## TiNi₂Au (#225)
r2SCAN results
atomic volume: 13.4 Å3/atom

## Zn₃GeSe₄, sheet
PBE results
average nearest-neighbor distance: 2.555 Å
thickness excluding van der Waals radii: 1.423 Å
length of lattice vector a: 7.095 Å
Zn-site bond length averaged over the 4 nearest neighbours: 2.532 Å

## Cr₈AgO₁₃ (#148)
r2SCAN results
net magnetization: 1.04 μB/atom

## B₂NP (#35), at 1 GPa
MACE-MPA-0+D3(BJ) (machine-learned potential) results
remark: doubtful: it relaxed to a cell whose proportions differ from the given one's by over 8%
atomic volume: 11.2 Å3/atom

## spinel Y₂CdS₄, +3% biaxial strain in the (001) plane
r2SCAN results
m_h* (harmonic average over directions): 0.620 m0
E_strain: 10.48 meV atom⁻¹
average in-plane stress (σ_xx + σ_yy)/2 (tensile > 0): 2.185 GPa

## fcc Al
PBEsol results
electronic density of states near the Fermi level (within about 0.2 eV): 0.384 states/eV per atom
Fermi velocity averaged over the Fermi surface: 14.91 10⁵ m/s
G_VRH: 35.39 GPa
VRH Young's modulus: 92.95 GPa
elastic modulus C11: 122.6 GPa
elastic modulus C12: 63.05 GPa
observed: shear modulus = 24.5 GPa (annealed), Young's modulus = 70 GPa (bulk), C11 = 107 GPa (cubic, single crystal, 298 K), C12 = 62 GPa (fcc)

## Sn₂ZnO₃ (#35)
r2SCAN+D3(BJ) results
E_f: -1.33 eV atom⁻¹

## CdZn₄Se₅ (#160), -0.5% biaxial strain in the (0001) plane
PBEsol results
calculated energy gap: 0.79 eV
observed: Cd0.2Zn0.8Se (alloy, zincblende, F-43m): band gap = 2.37 eV (film, 300 K, spectroscopic ellipsometry)